TlInTe2 (I-4m2) was studied in PBEsol, where its atomic volume equals 34 Å^3/atom. Measurements on TlInTe2 (I4/mcm) find a volume of 32.28 Å³/atom (diffraction).
Within r²SCAN, TaMoW2 (P2/m, #10) is found to have an atomic volume of 16 Å^3/atom.